Simulation summary

formula; space group; case; functional; remark; result; expt.
Mg2Pb2SnS5; R3m; -2.4% uniaxial strain along [0001]; r2SCAN+rVV10+SOC; -; "energy relative to the unstrained cell 3.187 meV/atom; uniaxial stress, positive in tension -1.857 GPa"; -
Zr5Ru3; P4/mmm; -; CHGNet 0.3.0 (machine-learned potential); -; lowest optical phonon at the zone centre (negative if imaginary) 33.30 cm⁻¹; -
Cu3AsS4; P-43m; +2% uniaxial strain along [110]; OFR2; -; calculated band gap 0.00 eV; unstrained Cu3AsS4 (Pmn21): band gap = 1.24 eV
ScInN2; Cmmm; -; evGW0@r2SCAN; -; calculated smallest direct gap 2.305 eV; -
ScPdAg; Cmcm; -; PET-MAD-S 1.6 (machine-learned potential); without LO-TO splitting; top optical phonon 222 cm-1; -
NaCuC2; P4/mmm; +2% biaxial strain in the (110) plane; DFT (r2SCAN); -; calculated smallest direct gap 1.262 eV; -
Li2ZnSiS4; I-4; -; mBEEF; -; energy of formation -1.17 eV/atom; -
TaAl; P-6m2; -; DFT (LDA); -; elastic Debye temperature 386.2 K; -
Sc2Ru3Sn; P-3m1; -; DFT-PBEsol; -; lowest optical phonon at the zone centre (negative if imaginary) 125.4 cm⁻¹; -
InAl2N3; Cmc21; -; DFT-PBEsol; -; "lowest optical phonon at the zone centre (negative if imaginary) 126.3 cm⁻¹; mean lattice thermal conductivity at 300 K 59.60 W/(m K); mean lattice thermal conductivity at 300 K with a single isotope of each element 59.80 W/(m K)"; -
ZnAlBO4; I-4; +1.6% biaxial strain in the (001) plane; hybrid DFT (HSE06); -; calculated band gap 5.93 eV; -
ordered Hf0.5Zr0.5S1.5Te0.5; P3m1; +1.5% biaxial strain in the (0001) plane, other dimensions held; LAK; -; density of states within about 0.2 eV of the Fermi level 0.171 states/eV per atom; -
LiTl2AlF6; Fm-3m; -; hybrid DFT (HSE06); -; calculated smallest direct gap 5.596 eV; -
V2Al; Cmcm; at 6 GPa; hybrid DFT (HSE06); -; lowest optical phonon at the zone centre (negative if imaginary) -83.49 cm⁻¹; -
Ti2V2CN; Imm2; -; hybrid DFT (HSE06); -; energy of formation -0.96 eV/atom; -
LaLuO3; R-3; -; DFT-PBEsol; -; "lowest optical phonon at the zone centre (negative if imaginary) 110.3 cm⁻¹; mean lattice thermal conductivity at 300 K 5.884 W/(m K); lattice thermal conductivity across the c axis at 300 K 6.240 W/(m K); lattice thermal conductivity along the c axis at 300 K 5.173 W/(m K); mean lattice thermal conductivity at 300 K with a single isotope of each element 5.885 W/(m K)"; -
NiIrCo2; F222; -; PET-OMat-S (machine-learned potential); -; "highest zone-centre vibration of the computed cell 249.7 cm⁻¹; energy of mixing from IrCo and NiCo in the I41/amd structure 27.78 meV/atom"; -
ZnAlSbTe; R3m; -; hybrid DFT (HSE06); -; calculated smallest direct gap 1.991 eV; -
LuTaSe4; P2/c; -3% uniaxial strain along [010]; DFT-PBEsol; without LO-TO splitting; top optical phonon 269 cm-1; -
BaCaSnBi; Pmmm; -; PET-OMAD-S (machine-learned potential); -; energy of formation -0.68 eV/atom; -
Ba2LuPO6; Fm-3m; +0.8% biaxial strain in the (001) plane; PET-MAD-S 1.6 (machine-learned potential); without LO-TO splitting; top optical phonon 748 cm-1; -
La6BiO12; R-3; -; MACE-MPA-0 (machine-learned potential); -; lowest optical phonon at the zone centre (negative if imaginary) 78.30 cm⁻¹; -
chalcopyrite BeGeN2; -; -; rMS-RPBEl; -; hole mass (harmonic mean over directions) 0.534 m_e; -
CaSnC4N4S4; C2; -; PET-OMAD-S (machine-learned potential); without LO-TO splitting; top optical phonon 2029 cm-1; -